First-principles data

Task: estimate the PET-MAD-S 1.6 (machine-learned potential) result for molybdenum monoarsenide (I41md, tetragonal).
Answer: cell volume per atom 16.2 Å³ per atom

Q: What does PET-OMAD-S+D3(BJ) (machine-learned potential) give for ordered CdS0.5Te0.5 (P3m1, trigonal)?
A: The cell volume per atom is 28.2 Å³ per atom.

Q: What does PET-OMat-S+D3(BJ) (machine-learned potential) give for A-type lanthanum sesquioxide (biaxially strained by +3% in the (0001) plane)?
A: The cell volume per atom is 16.5 Å³ per atom.
Measurements on unstrained La2O3 (Ia-3) find a volume of 18.62 Å³/atom (diffraction).

Task: estimate the DFT (PBE) result for NiIrSi4 (R-3m, rhombohedral).
Answer: cell volume per atom 14.5 Å³ per atom

Q: What does MACE-MPA-0 (machine-learned potential) give for HgCd2Te3 (C222, orthorhombic)?
A: The cell volume per atom is 36.9 Å³ per atom.

Q: What does SevenNet-0+D3(BJ) (machine-learned potential) give for trimagnesium diantimonide (P-3m1, trigonal) (biaxially strained by -2% in the (10-10) plane)?
A: The cell volume per atom is 24.9 Å³ per atom.
Experimentally, unstrained Mg3Sb2 (P-3m1) has a volume of 26.18 Å³/atom (diffraction).

Q: What does DFT-LDA give for NbS2 (P63mc)?
A: The cell volume per atom is 18.3 Å³ per atom.

Task: estimate the MACE-MPA-0 (machine-learned potential) result for silicon(IV) oxide (C2221, orthorhombic) (biaxially strained by -1.5% in the (100) plane).
Answer: cell volume per atom 15.3 Å³ per atom
In the lab, unstrained SiO2 (C2221) shows a volume of 15.08 Å³/atom (diffraction).